DFT-PBEsol predicts that MgCdInGa3O8 (R3m) has a calculated electronic band gap of 1.93 eV.
vdW-DF-C09 gives Hf3C2N (C2/m) (+1.5% isotropic strain within the (010) plane) a calculated electronic band gap of 0.00 eV.
HSE06@PBE predicts that MgAg2GeTe4 (I-4) (remark: doubtful: the step to a band edge, which was taken from another method's bands, may not hold here) has a calculated electronic band gap of 0.97 eV.
GW (G0W0 from PBE) gives cubic boron arsenide (-2.4% biaxial strain parallel to (001), zero out-of-plane strain) a calculated electronic band gap of 1.64 eV. Experimentally, unstrained BAs (zincblende, F-43m) has a band gap of 1.83 eV (single crystal, UV-Vis transmission).
DFT-HSE06 predicts that zinc-blende CdS (F-43m) (+1% uniaxial strain along [111]) has a calculated electronic band gap of 1.72 eV. When unstrained CdS (zincblende, F-43m) is measured, the band gap is 2.4 eV (300 K, direct).
HSE06@PBE gives the indium gallium nitride InGa3N4 (Amm2) (-1.5% isotropic strain within the (010) plane) a calculated electronic band gap of 1.79 eV. When In0.25Ga0.75N (alloy, wurtzite, P63mc) is measured, the band gap is 2.71 eV (film, spectroscopic ellipsometry).
GLLB-SC predicts that the tin zinc oxide Sn5ZnO6 (Pmm2) has a calculated electronic band gap of 0.58 eV.
DFT-PBEsol predicts that antimony tetroxide (Fm-3m) (using the BiO2 cell parameters) has a calculated electronic band gap of 0.00 eV. In the lab, unstrained SbO2 (Pna21) shows a band gap of 3.26 eV (powder, UV-vis absorption at room temperature).
DFT-PBE predicts that the barium palladium phosphide BaPd2P2 (P4/mmm) (at 1 GPa) has a calculated electronic band gap of 0.00 eV.
DFT-PBEsol gives alpha-aluminum fluoride a calculated electronic band gap of 7.70 eV. As measured, it has a band gap of 11.0 eV (approximate value).
DFT-HSE06 predicts that the indium aluminum nitride InAl3N4 (P3m1) (at 4 GPa) has a calculated electronic band gap of 2.61 eV.
PBEsol+U gives the Gd-Pt-Hg-Mg compound GdPtHgMg (F-43m) a calculated electronic band gap of 0.00 eV.